crystal  symmetry  experiment  method  bulk elastic modulus [GPa]
NaCuTiS3  Pnma  -  r2SCAN+rVV10  50
magnesium heptaboride  #74  -  r2SCAN+rVV10  192
ordered HgSe0.25S0.75  #31  -  r2SCAN  56
CdGeO3 ilmenite  R-3  -  r2SCAN+rVV10  182
Mn5Si3-type pentatitanium trisilicide  -  bulk modulus 140 GPa (single crystal, Hill average of elastic constants measured by resonance)  r2SCAN  148
Ti2Ge  #189  -  PBEsol  143
WLu2O6  #13  -  r2SCAN+U  180
YSb3Se6  R3m  -  r2SCAN  25
NiZrGe2  #55  -  r2SCAN  148
Be17Nb2  #166  bulk modulus 141 GPa (hR19)  r2SCAN  144
Pt3La2Ge  #25  -  r2SCAN+rVV10  112
Ta3LiO8  #3  -  r2SCAN  140